Calculations on cubic K4SnTe4 (P-43m) with PBE yield a computed direct gap Eg,dir of 0.709 eV.
Calculations on trigonal Cd2HgS3 (P3m1) (+2% biaxial strain in the (0001) plane, other dimensions held) with PBE (remark: doubtful: the gap is so narrow that the bands may be inverted) yield a hole effective mass (harmonic mean over directions) of 0.124 m_e.
With SevenNet-l3i5 (machine-learned potential), we obtain for cubic perovskite PbSnO3 (at 9 GPa) a frequency of the lowest Γ-point optical mode (negative values denote imaginary frequencies) of -100.4 1/cm.
Calculations on cubic Cu3Ge (Pm-3m) with PBEsol yield a volume of 12.3 Å³ per atom.
With EAM (force field), we obtain for hcp Ni (P63/mmc) (+3% biaxial strain in the (0001) plane) a volume of 11.3 Å³ per atom. Experiment gives unstrained Ni (Fm-3m) a volume of 10.94 Å³/atom (diffraction).
With MACE-MPA-0 (machine-learned potential), we obtain for tetragonal K3PtO2 (P42/mnm) a C44 of 0.89 GPa.
With PET-OMat-S (machine-learned potential), we obtain for rhombohedral Hf2NP (R-3m) a B0 of 185 GPa.
With rigid-ion Morse (force field), we obtain for monoclinic Ba2SrTi3O9 (Pm) (+0.8% biaxial strain in the (001) plane) (remark: doubtful) a volume of 12.7 Å³ per atom.
Calculations on B2 MgAg (at 8 GPa) with PBEsol+D3(BJ) yield a D(E) averaged from about 0.2 eV below to about 0.2 eV above EF of 0.249 states/eV per atom and a Fermi velocity averaged over the Fermi surface of 13.60 10⁵ m/s.
With PET-MAD-S 1.6 (machine-learned potential), we obtain for A15 V3Si (+0.5% biaxial strain in the (111) plane) a strain energy Es of 0.573 meV per atom and a ⟨σ∥⟩ (tension positive) of 1.478 GPa.
Calculations on rhombohedral ordered Mg0.5Zn0.5O (R3m) with PBEsol yield a volume of 11.9 Å³ per atom.
With PW91, we obtain for tetragonal LaB2 (I4/mmm) a volume of 19.0 Å³ per atom.